First-principles data

Measurements on bulk MgTa2O6 (P42/mnm) find a band gap of 4.28 eV (absorption edge in optical transmission). With PBEsol, we obtain for the (001) trirutile magnesium ditantalate surface (slab thickness = 18.4 Å) a theoretical E_gap of 2.64 eV.
Calculations on MgZnSnO4 [#26] with HSEsol yield a theoretical E_gap of 3.28 eV.